{"compound": "TiNbC2", "space_group": "P4/mmm", "method": "r2SCAN meta-GGA", "room-temperature resistivity [uOhm cm]": 18.5}
{"compound": "ScGa2AlN4", "space_group": "Cmmm", "method": "DFT (PBEsol)", "remark": "without LO-TO splitting", "top zone-centre optical mode [cm^-1]": 681}
{"compound": "RuMo", "space_group": "R-3m", "method": "RPBE", "near-Fermi-level density of states (DOS, window half-width ≈ 0.2 eV) [states/eV per atom]": 1.063, "average vF [10⁵ m/s]": 5.394}
{"compound": "NbTiN2", "space_group": "R3m", "method": "DFT (PBE)", "V/N [Å³ per atom]": 12.9}
{"compound": "chalcopyrite silver aluminum selenide", "space_group": "I-42d", "method": "PET-OMAD-S (machine-learned potential)", "K0 [GPa]": 59}
{"compound": "face-centered cubic silver", "system": "biaxial ε∥ = -0.75%, (001) plane", "method": "DFT (PBEsol)", "near-Fermi-level density of states (DOS, window half-width ≈ 0.2 eV) [states/eV per atom]": 0.262, "average vF [10⁵ m/s]": 14.20, "ħω_p (directional average) [eV]": 9.199, "ab-plane unscreened plasma frequency [eV]": 9.196, "unscreened plasma frequency along c [eV]": 9.204, "directionally averaged resistivity–mean free path product [10⁻¹⁶ Ω m²]": 8.365, "experiment": "unstrained Ag (Fm-3m): plasma energy 8.9 eV (Drude fit to optical data), plasma energy 9.2 eV (Drude plasma energy)"}
{"compound": "Al3NP2", "space_group": "P3m1", "method": "PET-OMat-S (machine-learned potential)", "V/N [Å³ per atom]": 17.2}
{"compound": "B2 WMo", "method": "PW91", "near-Fermi-level density of states (DOS, window half-width ≈ 0.2 eV) [states/eV per atom]": 0.528, "ħω_p (directional average) [eV]": 7.674, "directionally averaged resistivity–mean free path product [10⁻¹⁶ Ω m²]": 6.843}
{"compound": "ScBr3", "space_group": "Pm-3m", "method": "HSE03", "calculated energy band gap [eV]": 2.88, "experiment": "ScBr3 (R-3): optical gap 3.5 eV (p to d band edge, approximate, optical absorption)"}
{"compound": "c-boron arsenide", "system": "+3.6% uniaxial strain parallel to [111]", "method": "PBE+D3", "E_strain [meV atom⁻¹]": 16.76, "uniaxial stress σ (positive in tension) [GPa]": 10.52}
{"compound": "SrGa2 (strontium digallide)", "space_group": "P6/mmm", "method": "r2SCAN+D3(BJ)-ATM", "V/N [Å³ per atom]": 25.3}
{"compound": "RbYS2", "space_group": "R-3m", "system": "biaxial ε∥ = -3%, (0001) plane", "method": "HSE06@PBE", "calculated energy band gap [eV]": 3.06, "experiment": "RbYS2 (R-3m): optical gap 4.04 eV (at room temperature, from photoluminescence excitation spectra, on an Eu-doped single crystal)"}
{"compound": "NaMgGe", "space_group": "P4/nmm", "method": "PET-OMat-S (machine-learned potential)", "remark": "without LO-TO splitting", "top zone-centre optical mode [cm^-1]": 270}
{"compound": "HfNiSi", "space_group": "F-43m", "method": "GW (G0W0@PBE)", "calculated energy band gap [eV]": 1.30}
{"compound": "BN", "space_group": "P-6m2", "system": "+3% biaxial strain in the (0001) plane, other dimensions held", "method": "DFT-LDA", "E_strain [meV atom⁻¹]": 50.80, "mean in-plane stress σ∥ (positive = tensile) [GPa]": 30.20}
{"compound": "InGaBN3", "space_group": "Imm2", "method": "PET-OMat-S (machine-learned potential)", "formation energy [eV atom⁻¹]": -0.14}